rev-vdW-DF2 run on rhombohedral Bi (space group R-3m) finished: c33 = 36.9 GPa, c44 = 14.2 GPa, c66 = 25.6 GPa; vs experimental value: C33 = 37.9 GPa (α-As type), C44 = 10.8 GPa (single crystal), C66 = 19.41 GPa (290 K, ultrasonic pulse echo)
RPBE run on CuCrO2 (space group R-3m) finished: c33 = 399 GPa, c44 = 31.6 GPa, c66 = 62.8 GPa; vs experimental value: C33 = 470 GPa (experimental value quoted from Aktas et al.)
optB86b-vdW run on B1 RbF finished: c33 = 65.4 GPa, c44 = 9.7 GPa, c66 = 9.7 GPa; vs experimental value: C44 = 9.1 GPa (rock salt, single crystal)
LDA run on dolomite (CaMg(CO3)2) finished: c33 = 121 GPa, c44 = 45.7 GPa, c66 = 72.6 GPa; vs experimental value: C33 = 112.8 GPa (ultrasonic), C44 = 40.5 GPa (Brillouin scattering)
AM05 run on gadolinium gallium garnet (Gd3Ga5O12) finished: c33 = 263 GPa, c44 = 83.8 GPa, c66 = 83.8 GPa; vs experimental value: C44 = 90.3 GPa (garnet, single crystal, 293 K, sample labelled [110])
PBEsol run on hexagonal Ti5Si3 (space group P63/mcm) finished: c33 = 284 GPa, c44 = 99.3 GPa, c66 = 89.5 GPa; vs experimental value: C33 = 268 GPa (hexagonal Ti5Si3, 298 K), C44 = 93 GPa (hexagonal Ti5Si3, 298 K), C66 = 89.3 GPa (single crystal, rectangular parallelepiped resonance)
HSE06 run on AlB2-type MgB2 finished: c33 = 284 GPa, c44 = 76.9 GPa, c66 = 190 GPa
r²SCANh run on alpha-MoSi2 (space group I4/mmm) finished: c33 = 563 GPa, c44 = 223 GPa, c66 = 212 GPa; vs experimental value: C33 = 514.5 GPa, C44 = 204.2 GPa, C66 = 193.6 GPa
SCAN run on Yb2Ti2O7 (space group Fd-3m) finished: c33 = 376 GPa, c44 = 105 GPa, c66 = 105 GPa
PBEsol run on rock salt BaO (space group Fm-3m) finished: c33 = 136 GPa, c44 = 34.3 GPa, c66 = 34.3 GPa; vs experimental value: C44 = 33.68 GPa (rock salt, 298 K)
RPBE run on zircon-type TmPO4 finished: c33 = 346 GPa, c44 = 70.9 GPa, c66 = 22.2 GPa; vs experimental value: C44 = 67 GPa (zircon, earlier measurement), C66 = 16 GPa (zircon, earlier measurement)
revPBE run on α-Ti2O3 finished: c33 = 293 GPa, c44 = 90.0 GPa, c66 = 85.8 GPa
vdW-DF3-opt2 run on orthorhombic Si2ON2 (space group Cmc21) finished: c33 = 312 GPa, c44 = 134 GPa, c66 = 71.1 GPa
optB88-vdW run on hexagonal Bi2Ge3O9 (space group P63/m) finished: c33 = 79.6 GPa, c44 = 27.6 GPa, c66 = 41.9 GPa
r²SCAN run on filled skutterudite LaFe4Sb12 finished: c33 = 182 GPa, c44 = 52.3 GPa, c66 = 52.3 GPa
HSE06 run on naquite (FeSi) finished: c33 = 295 GPa, c44 = 132 GPa, c66 = 132 GPa; vs experimental value: C44 = 125.2 GPa (single crystal, 300 K)